Computed values

r²SCAN run on Fe-Co-Ni compound Fe2CoNi (space group P4/mmm) finished: volume = 11.4 Å^3/atom
r²SCAN run on spinel Al2ZnSe4 finished: volume = 21.2 Å^3/atom [experiment: Al2ZnSe4 (I-4): volume = 23.58 Å³/atom (diffraction)]
r²SCAN run on yttrium nickel nitride (Y3Ni6N) (space group Cm) finished: volume = 14.8 Å^3/atom
r2SCAN+U+rVV10 run on bismuth nickel oxide (BiNi3O6) (space group R3) finished: volume = 10.6 Å^3/atom